DFT results

Compound	Symmetry	System	Method	Remark	Result	experiment
SmPd₂Ga₂	I4/mmm	-1.6% [100] uniaxial strain	PBE	-	magnetic moment 1.20 μ_B/atom	-
ordered Ge₁.₅Si₁.₅N₄	C2	fixed Hf₃Si₃N₈ cell	PBE	-	theoretical direct band gap 1.760 eV	-
ScTaO₄	P2₁/c	-	PBEsol	-	hole eff. mass (directional harmonic avg.) 1.862 m_0	-
BiSbTe₃	-	two-dimensional structure	HSE06	-	theoretical bandgap 1.17 eV	-
GaAlO₃	R3c	(0001) in-plane biaxial strain of -0.5%	r²SCAN	-	theoretical bandgap 5.07 eV	GaAlO3 (alloy, R-3c): band gap 6.45 eV (film, XPS energy-loss onset)
CuAsF₄	Cmmm	at 12 GPa	PBEsol	-	average volume per atom 11.8 Å³/atom	-
K4CuAlF8	C2/m	-	PBEsol	-	minimum first-shell coordination distance d_min of K 2.490 Å; distance from potassium to the furthest atom in its first coordination sphere 3.347 Å	-
PtSi	Pm3̄m	-	r²SCAN	doubtful: it includes the strain energy of another functional's geometry	E_f -0.12 eV per atom	PtSi (Pnma): formation enthalpy -120 kJ/mol (298.15 K)
TaGeSi	I4mm	fixed WGeSi cell	r²SCAN	-	D(EF) 0.243 states/eV per atom; avg. Fermi velocity vF 8.865 10⁵ m/s	-
ordered Hf₀.₂₅Zr₀.₇₅O₂	Pmm2	-	PBEsol	-	theoretical direct band gap 4.348 eV	-
α-Ga₂O₃	-	-	PBE	-	εs 16.2	Ga2O3 (alpha, corundum, R-3c): static permittivity 12.14 (film, in the basal plane, 300 K, infrared ellipsometry with LST relation)
ordered Sr₀.₅Ca₀.₅O	P6̄m2	-	r2SCAN+D3(BJ)	-	theoretical bandgap 3.62 eV	-
ScTaSe2Te2	P3m1	-1% uniaxial strain along [11-20]	PBE+D3(BJ)	-	average volume per atom 24.6 Å³/atom	-
Mg4Sn2SiGeN8	P1	-	RPBE	doubtful	hole eff. mass (directional harmonic avg.) 0.655 m_0	-
ordered Ta₀.₄Nb₀.₆C	R3̄m	-	PET-MAD-S 1.6 (machine-learned potential)	-	lowest optical-branch frequency at the BZ center (negative for an imaginary mode) 75.78 1/cm	-
Co₄NiSi₁₀	R3̄m	-	r²SCAN	-	DOS near EF (about ±0.4 eV) 0.262 states/eV per atom	-
rhombohedral LaAlO₃	R3̄c	-	PBE	-	average volume per atom 11.2 Å³/atom	volume 11.05 Å³/atom (diffraction)
HfWO₅	Pm	(100) in-plane biaxial strain of +1.5%	PBEsol	-	lattice parameter a 3.857 Å; b lattice parameter 3.852 Å; c 6.656 Å; ρ 7.553 g/cc; average distance from each atom to its closest neighbor 1.904 Å; minimum first-shell coordination distance d_min of W 1.792 Å	-
BaSrZrNbO6	F-43m	-	PBEsol	-	DOS near EF (about ±0.2 eV) 0.198 states/eV per atom	-
Fe₄Co	Fmmm	(001) in-plane biaxial strain of -1%	PBEsol	-	distance from cobalt to the furthest atom in its first coordination sphere 2.419 Å; (001) out-of-plane strain 0.719 %	-
Pb2TiSnO6	Pmm2	+1.2% biaxial strain in the (001) plane	SevenNet-0 (machine-learned potential)	-	E(ε) − E(0) 2.224 meV/atom; average of the two in-plane principal stresses (tension taken as positive) 2.236 GPa	-
Eu₃GaO	Pm3̄m	-	PW91	-	theoretical bandgap 0.00 eV	-
MgSbF₅	P2₁/c	biaxially strained by +1.6% in the (010) plane, cell otherwise fixed	LDA	-	me* 0.88 m_0	-
MgMnTe₂	P4̄m2	-1.2% [001] uniaxial strain	MACE-MPA-0+D3(BJ) (machine-learned potential)	-	highest Γ-point phonon frequency of the simulation cell 252.5 1/cm; E(ε) − E(0) 0.228 meV/atom; uniaxial tensile stress (negative in compression) -0.185 GPa	-
CoNiAl2	P4/mmm	+4.5% shear strain between [100] and [001]	PBEsol	-	magnetic moment 0.12 μ_B/atom	-
WRuO₄	P6̄m2	-	PBE+D3(BJ)	-	lowest optical-branch frequency at the BZ center (negative for an imaginary mode) -449.8 1/cm	-
BeSc₂P₂S	P6̄m2	at 6 GPa	r²SCAN	-	lattice parameter a 3.735 Å; c 9.813 Å; ρ 2.703 g/cc; average distance from each atom to its closest neighbor 2.263 Å; minimum first-shell coordination distance d_min of Sc 2.511 Å; distance from scandium to the furthest atom in its first coordination sphere 2.733 Å	-
LaPtCdCu	F4̄3m	-	PBEsol	-	theoretical bandgap 0.00 eV	-
VPtS₂Se₂	P3m1	-	rev-vdW-DF2	-	ρ 6.688 g/cc; average distance from each atom to its closest neighbor 2.438 Å; lattice parameter a 3.534 Å; c 10.75 Å; ⟨dNN⟩ (V site, 6-fold coordination) 2.472 Å	-
2H-InAs	-	-	PET-MAD-S 1.6 (machine-learned potential)	-	average volume per atom 28.4 Å³/atom	InAs (F-43m): volume 27.79 Å³/atom (diffraction)
ordered SrHf₀.₅Ti₀.₅O₃	I4/m	-	PBE	-	lattice parameter a 5.670 Å; c 8.121 Å; ρ 6.329 g/cc; average distance from each atom to its closest neighbor 2.123 Å; minimum first-shell coordination distance d_min of Ti 1.982 Å; distance from titanium to the furthest atom in its first coordination sphere 1.984 Å	-
rosiaite-type SrSb₂O₆	-	-	PBE0@PBE	-	theoretical direct band gap 5.411 eV	-